DFT results

In experiments on unstrained SnPbO3 (Fd-3m), the band gap is 2.8 eV (powder, UV-vis diffuse reflectance). When SnPbO₃ in Amm2 (-3.6% biaxial strain in (001), no Poisson relaxation) is calculated with AM05, the computed band gap is 1.26 eV.
When MnCo₃PtNi₃ in P4̄m2 is calculated with vdW-DF-cx, the density of states within about 0.2 eV of the Fermi level is 1.507 states/eV per atom, the spin polarisation near the Fermi level is -20.94 % and the largest spin moment on one atom is 2.642 μB.
We ran PET-OMAD-S (machine-learned potential) on CuAlAsBr in I2₁2₁2₁ ((001) plane strained biaxially by +0.8%) and found that its volume is 23.3 Å³/atom.
When ordered Sn₀.₅Si₂.₅Ge₂C in Pm is calculated with PET-MAD-S 1.6 (machine-learned potential), the formation energy is 0.30 eV/atom.
We ran DFT (PBEsol) on a sheet of ZrSn₂PtSe₈ and found that its lattice constant a is 6.567 Å, its lattice constant b is 7.396 Å, its mean distance to the nearest neighbour is 2.589 Å, its height between the outermost atoms is 3.229 Å, its shortest distance from Sn to its first shell of neighbours is 2.692 Å and its longest distance from Sn to its first shell of neighbours is 2.700 Å.
When ordered AlP₀.₅Sb₀.₅ in P4/mmm is calculated with DFT (PBEsol), the volume is 19.7 Å³/atom.
When ordered Sn₀.₇₅Ge₀.₂₅O₂ in Cmmm (-1% strain applied along the [001] axis) is calculated with DFT (PBE), the longest distance from Sn to its first shell of neighbours is 2.110 Å and the mean transverse strain is 0.371 %.
When TiFe in Pm3̄m ((001) plane strained biaxially by +3.6%) is calculated with EAM (force field) (remark: without LO-TO splitting), the highest zone-center phonon is 260 cm-1.
When ordered NiGe₀.₂₅Si₀.₇₅ in Amm2 ((001) plane strained biaxially by +1.5%) is calculated with MACE-MPA-0 (machine-learned potential), the volume is 12.2 Å³/atom.
When GaAlSb2 in R3m is calculated with PBE+D3(BJ), the computed smallest direct gap is 0.408 eV.
When PtPdNi₂Si₄ in Pm (+1.5% strain applied along the [010] axis) is calculated with DFT (PBEsol), the density of states within about 0.2 eV of the Fermi level is 0.263 states/eV per atom.
When YGaN₂ in P3m1 is calculated with SevenNet-l3i5 (machine-learned potential), the bulk modulus is 124 GPa.
We ran r2SCAN meta-GGA on Ru₄Pt₂NiAl₇ in P4mm (-2.4% strain applied along the [110] axis) and found that its volume is 13.2 Å³/atom.
We ran PBE+U on NaFeTi₂O₆ in P4mm and found that its magnetic moment is 0.00 μB/atom.
When beta-CoAl is calculated with RPBE, the volume is 11.9 Å³/atom.
We ran AM05 on PtNi₃Cu₂Al₄ in P3m1 and found that its density of states within about 0.2 eV of the Fermi level is 0.513 states/eV per atom.
When Pd₃Ni₃Mn₂N₂ in P4mm (-1.6% strain applied along the [001] axis) is calculated with DFT (PBE), the volume is 12.6 Å³/atom.
We ran DFT (PBEsol) on Pb₂HfRuO₆ in Fm3̄m (+1.5% strain applied along the [110] axis) and found that its density is 10.11 g/cm³, its mean distance to the nearest neighbour is 2.143 Å, its shortest distance from Ru to its first shell of neighbours is 1.959 Å, its longest distance from Ru to its first shell of neighbours is 1.969 Å and its mean transverse strain is -0.495 %.
We ran r2SCAN meta-GGA on Hf2CuAl in P3m1 (on the lattice of Ti2CuAl) and found that its density of states within about 0.2 eV of the Fermi level is 0.464 states/eV per atom and its mean Fermi velocity is 3.752 10⁵ m/s.
When ordered W₀.₅Mo₀.₅Se₀.₇₅Te₁.₂₅ in Pm (+1% strain applied along the [010] axis) is calculated with PBE+D3(BJ), the longest distance from Se to its first shell of neighbours is 2.668 Å and the mean transverse strain is -0.462 %.
When PX-phase PbTiO₃ is calculated with optB88-vdW, the computed band gap is 2.37 eV.
When WMn3Zn4 in P4/mmm is calculated with DFT (PBEsol), the density of states within about 0.2 eV of the Fermi level is 0.542 states/eV per atom, the spin polarisation near the Fermi level is -14.75 % and the largest spin moment on one atom is 3.057 μB.
We ran DFT (PBEsol) on BaHfS2 in R3m and found that its volume is 29.6 Å³/atom.
We ran DFT (PBE) on NaInO₂ in P4mm and found that its volume is 15.0 Å³/atom.
When LaYGa₂O₆ in P3̄m1 is calculated with SevenNet-0 (machine-learned potential), the shear modulus (Hill average) is 50.96 GPa, the Young's modulus (Hill average) is 137.5 GPa, the elastic constant C11 is 191.8 GPa, the elastic constant C12 is 117.8 GPa, the elastic constant C13 is 135.9 GPa and the elastic constant C33 is 210.1 GPa.
We ran DFT (PBE) on TaWAl in P6̄m2 and found that its lowest optical phonon at the zone centre (negative if imaginary) is -176.4 cm⁻¹.
We ran PBE+D3(BJ) on ordered MoS₀.₇₅SeTe₀.₂₅ in Pm (+1% strain applied along the [010] axis) and found that its volume is 19.4 Å³/atom.
We ran GW (G₀W₀@PBE) on ordered In₀.₅Ga₀.₅S₀.₂₅Se₀.₇₅ in P3m1 and found that its computed band gap is 1.02 eV.
We ran GW (G₀W₀@PBE) on ordered In₀.₅Al₀.₅Sb in P3m1 and found that its computed smallest direct gap is 0.731 eV.
When InMnF₄ in P4̄3m is calculated with DFT (PBEsol) (remark: not the ground state), the density is 3.808 g/cm³, the mean distance to the nearest neighbour is 1.976 Å, the lattice constant a is 4.750 Å and the mean distance from the Mn site to its 4 nearest neighbours is 1.936 Å.
We ran HSE06@PBE on YInAlN₃ in Imm2 (at p = 4 GPa) and found that its computed band gap is 2.57 eV.
When ordered Si₂.₅Ge₀.₅C₂ in I4̄ ((001) plane strained biaxially by -0.5%) is calculated with DFT (PBE), the computed smallest direct gap is 0.985 eV.